{"compound": "Mg2NiAu4", "space_group": "I4/mmm", "system": "Li substituting for Ni, 1 in 4", "method": "OFR2", "density of states within about 0.4 eV of the Fermi energy [states/eV per atom]": 0.335}
{"compound": "Zr-Nb-Mn compound ZrNbMn₄", "space_group": "F4̄3m", "system": "Pb at the Nb position, 1 of 4 replaced", "method": "DFT (r2SCAN)", "density of states within about 0.4 eV of the Fermi energy [states/eV per atom]": 0.747, "degree of spin polarisation around EF [%]": -20.79, "maximum atom-resolved spin moment [μB]": 3.521}
{"compound": "Hf₄ZrSe₆Te₄", "space_group": "P3m1", "system": "neutral Te vacancy (site 3 of 4), 45 atoms per supercell", "method": "DFT-PBEsol", "density of states within about 0.4 eV of the Fermi energy [states/eV per atom]": 0.315}
{"compound": "In₅GaTe₄Se₂", "space_group": "P3m1", "system": "neutral Se vacancy (next to 6 In), 36 atoms per supercell", "method": "HISS", "density of states within about 0.4 eV of the Fermi energy [states/eV per atom]": 0.252}
{"compound": "La3SnO3", "space_group": "P-1", "system": "As substituting for O (site 3 of 3), 1 in 12", "method": "DFT-PBEsol", "density of states within about 0.4 eV of the Fermi energy [states/eV per atom]": 0.227}
{"compound": "HfZrAuAg", "space_group": "P4mm", "method": "OFR2", "density of states within about 0.4 eV of the Fermi energy [states/eV per atom]": 0.522}
{"compound": "Ti6N", "space_group": "P-31m", "method": "N12", "density of states within about 0.4 eV of the Fermi energy [states/eV per atom]": 1.084}
{"compound": "CaLa₃Te₄ (calcium lanthanum telluride)", "space_group": "Cmmm", "system": "neutral native Ca interstitial, 32 atoms per supercell", "method": "DFT-PBEsol", "density of states within about 0.4 eV of the Fermi energy [states/eV per atom]": 0.613}
{"compound": "Zr5Ge3", "space_group": "Fmmm", "method": "r²SCAN+SOC", "density of states within about 0.4 eV of the Fermi energy [states/eV per atom]": 0.859}
{"compound": "rock-salt MnN", "space_group": "Fm-3m", "system": "H substituting for N, 1 in 16", "method": "HISS", "remark": "not the ground state", "density of states within about 0.4 eV of the Fermi energy [states/eV per atom]": 0.135, "degree of spin polarisation around EF [%]": 99.86, "total spin magnetic moment of the cell [μB]": 66, "maximum atom-resolved spin moment [μB]": 4.265}
{"compound": "In4N3P", "space_group": "P3m1", "method": "AM05", "density of states within about 0.4 eV of the Fermi energy [states/eV per atom]": 0.083}
{"compound": "Ti3CuAg2S8", "space_group": "R-3m", "method": "DFT-PBEsol", "density of states within about 0.4 eV of the Fermi energy [states/eV per atom]": 0.379, "VRH shear modulus G [GPa]": 15.83, "Hill-averaged Young's modulus [GPa]": 44.84, "elastic stiffness coefficient c11 [GPa]": 125.5, "elastic stiffness coefficient c12 [GPa]": 68.79, "elastic stiffness coefficient c13 [GPa]": 70.43}
{"compound": "WHf₂S₆ (tungsten hafnium sulfide)", "space_group": "P3̄1m", "method": "OFR2", "density of states within about 0.4 eV of the Fermi energy [states/eV per atom]": 0.553}
{"compound": "SrLaAuGe", "space_group": "F-43m", "system": "Sb substituting for Ge, 1 in 8", "method": "SG4", "density of states within about 0.4 eV of the Fermi energy [states/eV per atom]": 0.504}
{"compound": "Au₅AgSi (gold silver silicide)", "space_group": "P4/mmm", "system": "neutral native Ag interstitial, 28 atoms per supercell", "method": "DFT (r2SCAN)", "density of states within about 0.4 eV of the Fermi energy [states/eV per atom]": 0.278}
{"compound": "Ti-Nb-Ru compound Ti₅NbRu₆", "space_group": "Immm", "system": "neutral N interstitial defect, 24 atoms per supercell", "method": "HISS", "density of states within about 0.4 eV of the Fermi energy [states/eV per atom]": 0.190}
{"compound": "Sc₂CoPt₃Si₄ (scandium cobalt platinum silicide)", "space_group": "P4̄m2", "system": "As at the Si position (site 3 of 3), 1 of 16 replaced", "method": "optPBE-vdW", "density of states within about 0.4 eV of the Fermi energy [states/eV per atom]": 0.494}
{"compound": "Ta₃Ti₂VC₆ (tantalum titanium vanadium carbide)", "space_group": "P1̄", "system": "neutral H interstitial defect, 24 atoms per supercell", "method": "hybrid DFT (HSE06)", "density of states within about 0.4 eV of the Fermi energy [states/eV per atom]": 0.249}
{"compound": "Nb-Co compound NbCo", "space_group": "Pnma", "method": "DFT-PBEsol", "density of states within about 0.4 eV of the Fermi energy [states/eV per atom]": 0.822}
{"compound": "Ti-Pt-Pd compound Ti₂PtPd", "space_group": "Cmmm", "system": "Au at the Pd position, 1 of 8 replaced", "method": "BEEF-vdW", "density of states within about 0.4 eV of the Fermi energy [states/eV per atom]": 1.133}
{"compound": "Ca-Cu-Zn-Ga compound Ca₂Cu₃ZnGa₄", "space_group": "P4̄m2", "method": "DFT (r2SCAN)", "density of states within about 0.4 eV of the Fermi energy [states/eV per atom]": 0.402}
{"compound": "NiAs-type TiS", "system": "C at the S position, 1 of 18 replaced", "method": "optB88-vdW", "density of states within about 0.4 eV of the Fermi energy [states/eV per atom]": 0.690}
{"compound": "Au₄In₃Sb (gold indium antimonide)", "space_group": "Pmm2", "system": "Hg at the Au position (next to 2 Au, 3 In and 4 Sb), 1 of 16 replaced", "method": "r²SCAN+SOC", "density of states within about 0.4 eV of the Fermi energy [states/eV per atom]": 0.321}
{"compound": "Ca₃Mg₃Pd₅AuGa₆", "space_group": "P31m", "system": "far configuration", "method": "r²SCAN-L", "density of states within about 0.4 eV of the Fermi energy [states/eV per atom]": 0.399}
{"compound": "Zr-Ti-Mo-Pd compound ZrTiMoPd", "space_group": "F4̄3m", "system": "neutral Ti vacancy, 32 atoms per supercell", "method": "rev-vdW-DF2", "density of states within about 0.4 eV of the Fermi energy [states/eV per atom]": 0.737}
{"compound": "PdTe₅ (palladium telluride)", "space_group": "P2/m", "system": "Mn at the Pd position, 1 of 4 replaced", "method": "DFT-PBEsol", "density of states within about 0.4 eV of the Fermi energy [states/eV per atom]": 0.507, "degree of spin polarisation around EF [%]": -12.80, "total spin magnetic moment of the cell [μB]": 2.416, "maximum atom-resolved spin moment [μB]": 2.539}
{"compound": "Hf4Ti2OsRu", "space_group": "P4/mmm", "method": "DFT-PBEsol", "density of states within about 0.4 eV of the Fermi energy [states/eV per atom]": 1.142, "energy of mixing ΔE_mix (reference states: Hf₂TiRu and Hf₂TiOs, both in space group P4/mmm) [meV atom⁻¹]": -1.635}
{"compound": "Pd-Cu-Al compound PdCuAl₂", "space_group": "P4/mmm", "system": "Pt at the Cu position, 1 of 8 replaced", "method": "r²SCAN+rVV10", "density of states within about 0.4 eV of the Fermi energy [states/eV per atom]": 0.206}
{"compound": "Co", "space_group": "Fm-3m", "method": "DFT (LDA)", "density of states within about 0.4 eV of the Fermi energy [states/eV per atom]": 1.302, "degree of spin polarisation around EF [%]": -45.27, "maximum atom-resolved spin moment [μB]": 1.582, "experiment": "Co (cubic close-packed (fcc), nanocrystalline, Fm-3m): ordered moment 1.8 μB (film, 21.6 nm, for Co, 300 K, SQUID magnetometry)"}
{"compound": "La₂AsSe", "space_group": "Pmmn", "system": "neutral La vacancy (next to 2 As and 4 Se), 32 atoms per supercell", "method": "DFT (LDA)", "density of states within about 0.4 eV of the Fermi energy [states/eV per atom]": 0.295}
{"compound": "IrMoO₅ (iridium molybdenum oxide)", "space_group": "Amm2", "system": "Al at the Ir position, 1 of 4 replaced", "method": "hybrid DFT (HSE06)", "remark": "doubtful", "density of states within about 0.4 eV of the Fermi energy [states/eV per atom]": 0.140}
{"compound": "Ti₅Ta₃C₄ (titanium tantalum carbide)", "space_group": "Cm", "system": "neutral Ta vacancy (site 1 of 3), 24 atoms per supercell", "method": "DFT-PBEsol", "density of states within about 0.4 eV of the Fermi energy [states/eV per atom]": 0.589}